First-principles data

Calculations on rock-salt EuS (space group Fm-3m) with revPBE+D3 yield a lattice constant a of 5.747 Å. Measurements on EuS (Fm-3m) find a = 5.96 Å (NaCl type).
With vdW-DF2, we obtain for orthorhombic Ba2YCu3O7 (space group Pmmm) a lattice constant a of 3.888 Å, a lattice constant b of 4.018 Å and a lattice constant c of 12.108 Å. In experiments on it, a = 3.813, b = 3.881, c = 11.633 Å (diffraction, on the paper's own axes).
With B3LYP, we obtain for B33 ZrNi a lattice constant a of 3.279 Å, a lattice constant b of 10.143 Å and a lattice constant c of 4.081 Å. As measured, it has a = 3.268, c = 4.101 Å (on the paper's own axes).
With BLYP, we obtain for spinel CoCr2O4 (space group Fd-3m) a lattice constant a of 8.449 Å. In the lab, it shows a = 8.335 Å (diffraction).
With optB88-vdW, we obtain for Cu2O(SO4) (space group C2/m) a lattice constant a of 9.376 Å, a lattice constant b of 6.373 Å, a lattice constant c of 7.681 Å and a cell angle β of 122.16 degrees. In experiments on it, a = 9.355, b = 6.312, c = 7.628 Å (monoclinic dolerophanite, C2/m setting, x-ray diffraction, on the paper's own axes).
With r2SCAN meta-GGA, we obtain for monoclinic Ba(IO3)2·H2O (space group C2/c) a lattice constant a of 13.214 Å, a lattice constant b of 8.021 Å, a lattice constant c of 9.024 Å and a cell angle β of 131.36 degrees. Experiment gives Ba(IO3)2·H2O (C2/c) b = 7.981 Å (single crystal, 295 K, single-crystal X-ray diffraction, on the paper's own axes).
Calculations on vacancy-ordered double perovskite Cs2SnBr6 with SCAN yield a lattice constant a of 10.916 Å. When Cs2SnBr6 (Fm-3m) is measured, a = 10.77 Å (powder, diffraction).
Calculations on ScNi2 (space group Fd-3m) with rVV10 yield a lattice constant a of 6.934 Å. When it is measured, a = 6.906 Å (diffraction).
Calculations on orthorhombic Cs2HgCl4 (space group Pnma) with revTPSS yield a lattice constant a of 9.941 Å, a lattice constant b of 7.732 Å and a lattice constant c of 14.145 Å. In experiments on Cs2HgCl4 (Pnma), a = 9.789, b = 7.541, c = 13.418 Å (diffraction, on the paper's own axes).
Calculations on NiAs-type PtPb with BLYP yield a lattice constant a of 4.522 Å and a lattice constant c of 5.679 Å. In experiments on it, a = 4.25, c = 5.46 Å (NiAs type (B8)).
With HSE06 hybrid DFT, we obtain for orthorhombic Th2Se5 (space group Pbcn) a lattice constant a of 7.990 Å, a lattice constant b of 10.673 Å and a lattice constant c of 8.008 Å. Experiment gives it a = 7.922, b = 10.716, c = 7.938 Å (diffraction, on the paper's own axes).
With revPBE+D3, we obtain for cubic Y2O3 (space group Ia-3) a lattice constant a of 10.601 Å. Experiment gives Y2O3 (Ia-3) a = 10.601 Å (diffraction).
Calculations on orthorhombic BaI2 (space group Pnma) with HSE06 hybrid DFT yield a lattice constant a of 8.931 Å, a lattice constant b of 5.413 Å and a lattice constant c of 10.785 Å. In the lab, BaI2 (Pnma) shows a = 8.922, b = 5.304, c = 10.695 Å (quoted from Brackett et al., on the paper's own axes).
Calculations on cristobalite-like BPO4 with vdW-DF3-opt2 yield a lattice constant a of 4.324 Å and a lattice constant c of 6.683 Å. Experiment gives BPO4 (I-4) a = 4.334 Å (high-cristobalite type).
Calculations on 2H-SnS2 (space group P-3m1) with HSE06 hybrid DFT yield a lattice constant a of 3.665 Å and a lattice constant c of 6.786 Å. As measured, it has a = 3.647, c = 5.899 Å (2H).
With HSEsol, we obtain for LuFeO3 orthoferrite a lattice constant a of 5.508 Å, a lattice constant b of 7.503 Å and a lattice constant c of 5.162 Å. In the lab, LuFeO3 (Pnma) shows a = 5.215, b = 5.554, c = 7.564 Å (orthorhombic perovskite, Pbnm setting, powder XRD, on the paper's own axes).
Calculations on gamma-TiAl with revTPSS yield a lattice constant a of 2.803 Å and a lattice constant c of 4.046 Å. Experimentally, TiAl (tetragonal P4/mmm) has a = 2.831, c = 4.067 Å (phase in multiphase Ta-doped Ti-Al alloy, XRD Rietveld refinement).
With LAK, we obtain for B2 ScAu a lattice constant a of 3.426 Å. When it is measured, a = 3.369 Å (experimental lattice constant quoted from earlier work).
With AM05, we obtain for Cs2ZnGe3Se8 (space group P212121) (remark: it relaxed far from the starting structure) a lattice constant a of 7.613 Å, a lattice constant b of 13.783 Å and a lattice constant c of 17.772 Å. In experiments on it, a = 7.576, b = 12.619, c = 17.654 Å (293 K, diffraction, on the paper's own axes).
Calculations on cubic YbB6 (space group Pm-3m) with r2SCAN meta-GGA yield a lattice constant a of 4.116 Å. Measurements on it find a = 4.148 Å (CaB6 type, 300 K).
With r2SCAN meta-GGA, we obtain for body-centered cubic K a lattice constant a of 5.346 Å. Measurements on it find a = 5.32 Å (bcc, 293 K).
Calculations on cubic perovskite KTaO3 with optB86b-vdW yield a lattice constant a of 4.002 Å. As measured, it has a = 3.989 Å (perovskite, cubic, 298 K).
Calculations on pyrite-type PtSb2 (space group Pa-3) with HSE06 hybrid DFT yield a lattice constant a of 6.456 Å. Experimentally, it has a = 6.43 Å (300 K).
Calculations on orthorhombic ScSI (space group Pmmn) with revTPSS yield a lattice constant a of 3.901 Å, a lattice constant b of 5.099 Å and a lattice constant c of 11.040 Å.